| compound | space group | system | theory | result | experiment |
|---|---|---|---|---|---|
| Cd4Se3Te | P3m1, no. 156 | +3% uniaxial strain along [0001] | DFT (r2SCAN) | lowest optical phonon frequency at Γ (imaginary shown as negative) 25.63 cm^-1 | - |
| BiSc6InN8 | C2/m, no. 12 | - | SevenNet-0 (machine-learned potential) | lowest optical phonon frequency at Γ (imaginary shown as negative) 99.50 cm^-1 | - |
| wurtzite indium(III) arsenide | - | +2% uniaxial strain along [1-100] | DFT-PBE | lowest optical phonon frequency at Γ (imaginary shown as negative) 38.76 cm^-1 | - |
| NaCsSe | P4/nmm, no. 129 | - | DFT-PBEsol | lowest optical phonon frequency at Γ (imaginary shown as negative) -80.15 cm^-1 | - |
| RuNiAl2 | P4/mmm, no. 123 | - | DFT-PBEsol | lowest optical phonon frequency at Γ (imaginary shown as negative) 170.6 cm^-1 | - |
| 2H-SnS2 | P-3m1 | -3.6% uniaxial strain along [1-100] | PBE+D3(BJ) | lowest optical phonon frequency at Γ (imaginary shown as negative) 195.7 cm^-1; one-third of the trace of the high-frequency dielectric tensor 7.997 | unstrained SnS2 (P-3m1): electronic permittivity = 7.6 (in the basal plane, infrared reflectivity) |
| Cs2SrV4O12 | P4/mmm, no. 123 | at 1.5 GPa | DFT-PBEsol | lowest optical phonon frequency at Γ (imaginary shown as negative) -25.68 cm^-1; one-third of the trace of the high-frequency dielectric tensor 3.390; long-wavelength refractive index n_∞ averaged over polarisation directions 1.841; refractive index difference n_e − n_o -0.035 | - |
| 1T-hafnium diselenide | - | - | optB86b-vdW | lowest optical phonon frequency at Γ (imaginary shown as negative) 93.97 cm^-1 | - |
| Al4TeSe2S | P3m1 | -0.75% biaxial strain in the (0001) plane | PBE+D3(BJ) | lowest optical phonon frequency at Γ (imaginary shown as negative) 22.13 cm^-1; one-third of the trace of the high-frequency dielectric tensor 7.208; long-wavelength refractive index n_∞ averaged over polarisation directions 2.685 | - |
| CdZnSeTe | R3m, no. 160 | - | PET-MAD-S 1.6 (machine-learned potential) | lowest optical phonon frequency at Γ (imaginary shown as negative) 40.16 cm^-1 | - |
| InGaAlSb3 | Imm2, no. 44 | -1% uniaxial strain along [001] | DFT-PBEsol | lowest optical phonon frequency at Γ (imaginary shown as negative) 40.96 cm^-1 | - |
| Ru2B3 | P6_3/mmc, no. 194 | - | DFT-PBEsol | lowest optical phonon frequency at Γ (imaginary shown as negative) 124.0 cm^-1 | - |
| YIn4N5 | C2/m, no. 12 | on the lattice of YSc4N5 | DFT (r2SCAN) | lowest optical phonon frequency at Γ (imaginary shown as negative) 126.8 cm^-1 | - |
| KPbCl3 | Pm-3m, no. 221 | - | optB88-vdW | lowest optical phonon frequency at Γ (imaginary shown as negative) -63.07 cm^-1 | - |
| indium monotelluride (InTe) | P6_3/mmc, no. 194 | on the lattice of InSe | vdW-DF-cx | lowest optical phonon frequency at Γ (imaginary shown as negative) 19.29 cm^-1 | - |
| hcp aluminum | - | +1% biaxial strain in the (0001) plane, other dimensions held | EAM (force field) | lowest optical phonon frequency at Γ (imaginary shown as negative) 115.3 cm^-1 | - |
| Cd5HgSe6 | P3m1, no. 156 | - | PET-OMat-S (machine-learned potential) | lowest optical phonon frequency at Γ (imaginary shown as negative) 19.77 cm^-1 | - |
| zinc-blende ZnS | F-43m | +1% uniaxial strain along [111] | DFT-PBEsol | lowest optical phonon frequency at Γ (imaginary shown as negative) 275.9 cm^-1 | - |
| BaSrBiCl | P4/mmm, no. 123 | - | DFT-PBEsol | lowest optical phonon frequency at Γ (imaginary shown as negative) 11.52 cm^-1 | - |
| Co2RuPd2Si5 | P4mm | - | PET-OMat-S (machine-learned potential) | lowest optical phonon frequency at Γ (imaginary shown as negative) 15.36 cm^-1 | - |
| MgZnO2 | I4_1/amd, no. 141 | -0.5% uniaxial strain along [100] | DFT-PBEsol | lowest optical phonon frequency at Γ (imaginary shown as negative) 156.8 cm^-1; one-third of the trace of the high-frequency dielectric tensor 4.188; long-wavelength refractive index n_∞ averaged over polarisation directions 2.046 | - |
| MgCdSe2 | P3m1 | - | DFT-PBEsol | lowest optical phonon frequency at Γ (imaginary shown as negative) 22.13 cm^-1 | - |
| Hf2PbSiO8 | I-4m2, no. 119 | - | MACE-MPA-0 (machine-learned potential) | lowest optical phonon frequency at Γ (imaginary shown as negative) -45.12 cm^-1 | - |
| HfRu2IrO8 | C2/m, no. 12 | - | PET-OMat-S (machine-learned potential) | lowest optical phonon frequency at Γ (imaginary shown as negative) 76.24 cm^-1 | - |
| wurtzite beryllium selenide | - | - | DFT-PBE | lowest optical phonon frequency at Γ (imaginary shown as negative) 98.04 cm^-1; one-third of the trace of the high-frequency dielectric tensor 6.005; long-wavelength refractive index n_∞ averaged over polarisation directions 2.450; refractive index difference n_e − n_o 0.031 | BeSe (F-43m): electronic permittivity = 6.1 |
| Ge2Si | C2/m | at 2 GPa | PET-OMat-S (machine-learned potential) | lowest optical phonon frequency at Γ (imaginary shown as negative) 86.29 cm^-1 | - |
| PbS2 | P42/nmc | - | PBE+D3(BJ) | lowest optical phonon frequency at Γ (imaginary shown as negative) -29.93 cm^-1 | - |
| InScAsCl | R3m, no. 160 | at 8 GPa | rev-vdW-DF2 | lowest optical phonon frequency at Γ (imaginary shown as negative) 35.87 cm^-1 | - |
| zinc blende cadmium telluride | F-43m, no. 216 | -0.5% biaxial strain in the (110) plane | DFT-PBE | lowest optical phonon frequency at Γ (imaginary shown as negative) 136.7 cm^-1 | - |
| Mo2Re2ZnAl | Cm, no. 8 | - | PET-OMAD-S (machine-learned potential) | lowest optical phonon frequency at Γ (imaginary shown as negative) 94.62 cm^-1 | - |
| Bi2Te2S | - | sheet, +3.6% uniaxial strain along a shortest lattice vector | RPBE+D3 | lowest optical phonon frequency at Γ (imaginary shown as negative) 30.45 cm^-1 | - |
| SrCaSn2O6 | P4/mmm | - | SevenNet-l3i5 (machine-learned potential) | lowest optical phonon frequency at Γ (imaginary shown as negative) -201.2 cm^-1 | - |